Simulation summary

HSE predicts that MgPb₂S₄Zn in I-4 has a calculated direct gap Eg,dir of 2.509 eV and a hole eff. mass (directional harmonic avg.) of 0.724 mₑ.
HSE gives Cd₄HfO₈Si in P2/m a calculated direct gap Eg,dir of 2.814 eV and a hole eff. mass (directional harmonic avg.) of 2.413 mₑ.
HSE predicts that zircon-type O₄PSc (+2.4% [100] uniaxial strain, lateral dimensions fixed) has a calculated direct gap Eg,dir of 6.845 eV.
HSE predicts that Ba₂CuLiP₂ in P-6m2 has a calculated direct gap Eg,dir of 1.289 eV.
HSE06+D3(BJ) gives C₁₇H₁₃F₃O₅S in P-1 (under 2 GPa) (remark: doubtful: the cell isn't fully relaxed) a calculated direct gap Eg,dir of 2.458 eV.
HISS gives Fr2AsOF5 in I4mm (-2.4% uniaxial strain along [110]) a calculated direct gap Eg,dir of 6.209 eV and a hole eff. mass (directional harmonic avg.) of 2.551 mₑ.
rVV10 gives C7H11NO5 in P-1 (+2% uniaxial strain along [010]) a calculated direct gap Eg,dir of 2.736 eV.
B1WC predicts that AgHg2GaSe2S2 in P1 has a calculated direct gap Eg,dir of 0.865 eV.
GGA-PBEsol predicts that KAg3CdC6N6 in P312 (+1.5% biaxial strain in the (0001) plane, other dimensions held) has a calculated direct gap Eg,dir of 2.311 eV.
MGGAC gives GaInO₄Zn in R3m (sheared by +3% between the [11-20] and [1-100] axes) a calculated direct gap Eg,dir of 1.925 eV. Experimentally, unstrained GaInO4Zn (R-3m) has a band gap of 3.27 eV (powder, optical gap).
r²SCAN gives HfLa₂MgO₆ in R-3 a calculated direct gap Eg,dir of 5.095 eV.
WC predicts that HfO₄Ti in P-42₁m (biaxially strained by +1.6% in the (001) plane) has a calculated direct gap Eg,dir of 2.507 eV.
HSE gives chalcopyrite MgP₂Si in I-42d (-4.5% [110] uniaxial strain, lateral dimensions fixed) a calculated direct gap Eg,dir of 1.956 eV, a hole eff. mass (directional harmonic avg.) of 0.378 mₑ, a ΔE vs. the undeformed cell of 18.85 meV atom⁻¹ and a longitudinal stress in uniaxial tension (+) or compression (−) of -6.539 GPa. As measured, unstrained MgP2Si (I-42d) has a band gap of 2.2 eV.
evGW0@r2SCAN gives N₉Sb in R-3 (under 0.5 GPa) a calculated direct gap Eg,dir of 5.140 eV and a median photon energy of the optical transitions of 8.189 eV.
HSE predicts that titanite-type CaGe₂O₅ in C2/c (under biaxial strain of +2.4% in the (100) plane, other dimensions fixed) has a calculated direct gap Eg,dir of 4.031 eV.
M06-SX gives zircon-type O₄ScV in I4₁/amd (biaxially strained by +3% in the (001) plane) a calculated direct gap Eg,dir of 4.961 eV. Measurements on unstrained O4ScV (I41/amd) find an optical gap of 3.49 eV (77 K, lowest band of the luminescence excitation spectrum).
AM05 gives MgAgAs-type GePtTi (biaxially strained by +2.4% in the (110) plane) a calculated direct gap Eg,dir of 1.491 eV.
HSE predicts that Al₂BCu₄InS₈ in C2 has a calculated direct gap Eg,dir of 2.677 eV.
HSE predicts that Hg3Zn3Se4Te2 in P3m1 has a calculated direct gap Eg,dir of 0.561 eV.
HSE06+D3(BJ) predicts that Se₂Sn in R-3m has a calculated direct gap Eg,dir of 1.268 eV. Experimentally, Se2Sn (P-3m1) has a smallest direct gap of 1.62 eV (optical measurement).
DD-PBE0 gives C₁₆H₁₁IO in P1 (under 1 GPa) a calculated direct gap Eg,dir of 3.645 eV.
M08-SO predicts that FO₄RbS in P-1 has a calculated direct gap Eg,dir of 9.069 eV.
GGA-PBEsol predicts that PbZrN2 in R-3m has a calculated direct gap Eg,dir of 1.100 eV.
HSE06@PBE gives TlPbI2Br in Pmmm (at 2 GPa) a calculated direct gap Eg,dir of 1.763 eV.
HSE predicts that HfGe2Si3N8 in Cc has a calculated direct gap Eg,dir of 4.534 eV.
HSE predicts that CdGa₂O₄ spinel (under 4 GPa) has a calculated direct gap Eg,dir of 3.647 eV, a GH of 60.99 GPa, a VRH Young's modulus of 165.8 GPa, a C11 of 238.4 GPa, a C12 of 174.7 GPa and a C44 of 94.09 GPa. As measured, CdGa2O4 (Fd-3m) at ambient pressure has a band gap of 3.5 eV (powder, diffuse reflectance).
GW (G0W0@r2SCAN) predicts that Cl₃CuSn in Pm has a calculated direct gap Eg,dir of 2.981 eV.
HSE gives Be₂F₈Na₂Sr in R-3m a calculated direct gap Eg,dir of 9.355 eV.
CAM-B3LYP predicts that Sr3MoO6 in C2/m (at 10 GPa) has a calculated direct gap Eg,dir of 7.172 eV and a median photon energy of the optical transitions of 13.04 eV.
r2SCAN+rVV10 predicts that Cd₂Pb₃Te₅ in R-3m has a calculated direct gap Eg,dir of 1.042 eV.
HSE06+D3(BJ) predicts that C₃S₈ in P-1 (under 4.5 GPa) has a calculated direct gap Eg,dir of 2.245 eV.
HSE12 predicts that a sheet of Sn2SeTe has a calculated direct gap Eg,dir of 0.844 eV.